How well do first-principles methods describe C8H6BrN (P-1)?

Volume
- calculated, HSE06+D3: 11.92 Å³/atom
- calculated, rVV10: 11.33 Å³/atom
- calculated, r2SCAN+rVV10: 11.3 Å³/atom
- calculated, r2SCAN+D3(BJ): 11.44 Å³/atom
- calculated, PET-OMAD-S+D3(BJ) (machine-learned potential): 10.84 Å³/atom
- measured: 12.22 Å³/atom (296 K, diffraction)